- PdSi₃P₄ (No. 121), Bi_Si (site 2 of 2), site fraction 1/12: HSE06 calculated highest occupied to lowest unoccupied eigenvalue gap 0.000 eV
- Mo₄S₃SeTe₄ (No. 156), Br_Te (site 1 of 4), site fraction 1/12: rev-vdW-DF2 calculated highest occupied to lowest unoccupied eigenvalue gap 0.000 eV
- magnesium peroxide (MgO₂) (No. 205), Bi_Mg, site fraction 1/16: LDA calculated highest occupied to lowest unoccupied eigenvalue gap 1.071 eV
- Sn₂ZrSe₆ (No. 164), Cl_Se (site 3 of 3), site fraction 1/24: rVV10 calculated highest occupied to lowest unoccupied eigenvalue gap 0.000 eV
- Sn₂Pb₄S₃Se₃ (No. 25), neutral Vac_Pb (site 2 of 4), periodic cell with 24 atoms: MS1 calculated highest occupied to lowest unoccupied eigenvalue gap 0.000 eV
- In5NAs4 (I-4): HSE06 calculated highest occupied to lowest unoccupied eigenvalue gap 0.118 eV
- barium manganese tungstate (Ba₂MnWO₆) (No. 139): HSE06 (remark: not the ground state) calculated highest occupied to lowest unoccupied eigenvalue gap 2.199 eV, maximum site-projected spin moment 4.387 μB [observed: Ba2MnWO6 (cubic double perovskite, Fm-3m): ordered moment 4.5 μB (for Mn, 2 K, neutron powder diffraction)]
- chalcopyrite silver aluminum selenide, Na_Al, dopant: Na, 25%: rev-vdW-DF2 calculated highest occupied to lowest unoccupied eigenvalue gap 0.000 eV
- In₆As₅Sb (No. 5), Hg_In (next to 4 As), site fraction 1/24: r2SCAN calculated highest occupied to lowest unoccupied eigenvalue gap 0.000 eV
- Li2ZnSi (F-43m), Na substituting for Li (next to 4 Li and 4 Si), 1 in 16: PBEsol calculated highest occupied to lowest unoccupied eigenvalue gap 0.154 eV
- NaScP2S6 (Fdd2), I substituting for S (site 2 of 3), 1 in 24: RS-DDH calculated highest occupied to lowest unoccupied eigenvalue gap 1.980 eV, net spin magnetisation per cell 1 μB, maximum site-projected spin moment 0.227 μB
- CaAsSe₃ (No. 1), Si_As (site 1 of 2), site fraction 1/6: HSE06 calculated highest occupied to lowest unoccupied eigenvalue gap 1.021 eV, net spin magnetisation per cell 1 μB, maximum site-projected spin moment 0.202 μB